With DFT (PBEsol), we obtain for the bismuth aluminum nitride Bi3AlN4 (space group P-43m) (lattice fixed to that of Y3AlN4) a theoretical band-gap energy of 0.0 eV.
Calculations on intermetallic Ni2RuCuAl2 (space group P-4m2) (at p = 20 GPa) with SevenNet-l3i5 (machine-learned potential) (remark: doubtful: it relaxed to a cell whose proportions differ from the given one's by over 8%) yield a cell volume per atom of 13 Å³ per atom.
Calculations on MoSeTe (space group P-6m2) (+1.2% (0001) biaxial strain) with HSE03 yield a theoretical band-gap energy of 0.7 eV.
Calculations on Hg6Si2O7 (space group C2/m) (+1% [010] uniaxial strain) with DFT (PBEsol) yield a cell volume per atom of 17 Å³ per atom. Measurements on unstrained Hg6Si2O7 (C2/m) find a volume of 16.74 Å³/atom (diffraction).
Calculations on ordered Mg0.2Cd0.8O (space group I-4) with DFT (PBEsol) yield a cell volume per atom of 15 Å³ per atom.
With r2SCAN meta-GGA, we obtain for Al2NP (space group P3m1) a cell volume per atom of 15 Å³ per atom.
Calculations on the vanadium aluminum oxide V2AlO4 (space group I41/amd) (-1% (001) biaxial strain) with DFT (PBE) yield a net magnetization of 0.0 Bohr magnetons per atom.
Calculations on the iridium platinum nickel silicide IrPtNi6Si8 (space group Pm) (+2.4% (001) biaxial strain) with optB88-vdW yield an average DOS within approximately ±0.4 eV of the Fermi level of 0.278 states/eV per atom.
Calculations on Zr3Co3Ge2Si (space group P-6) with SevenNet-l3i5 (machine-learned potential) yield a bulk modulus B of 160 GPa.
With PBEsol+D3(BJ)-ATM, we obtain for cubic thoria (-1% (001) biaxial strain) (remark: doubtful) an orientationally averaged effective hole mass (harmonic average) of 1.153 m_0.
Calculations on perovskite KTO ((111) biaxial strain, ε∥ = +2.4%, ε⊥ = 0) with DFT (PBEsol) (remark: doubtful) yield a lowest optical phonon frequency at Γ (imaginary shown as negative) of -134.2 cm-1.
Calculations on BaNi2AsSb (space group I4mm) with DFT (PBE) yield a cell volume per atom of 22 Å³ per atom.
With DFT (PBE), we obtain for Sr2TiSnO6 (space group P4/mmm) a formation energy from the elements of -2.7 eV atom⁻¹.
Calculations on ordered Si0.5Ge0.5O2 (space group P1) (P1 ordering, 62% unlike pairs) with SevenNet-l3i5+D3(BJ) (machine-learned potential) yield a configurational energy (P21 ordering taken as zero) of -12.41 meV per atom.
With r2SCAN meta-GGA, we obtain for a sheet of ordered Sn0.5Ge0.5Bi2Te4 (biaxially strained in plane by +3.6%) (remark: doubtful) an orientationally averaged effective hole mass (harmonic average) of 0.803 m_0.
Calculations on Cs2LiSbI6 (space group Fm-3m) (+1.5% (001) biaxial strain) with PBE+D4 (remark: doubtful) yield an orientationally averaged effective hole mass (harmonic average) of 0.871 m_0.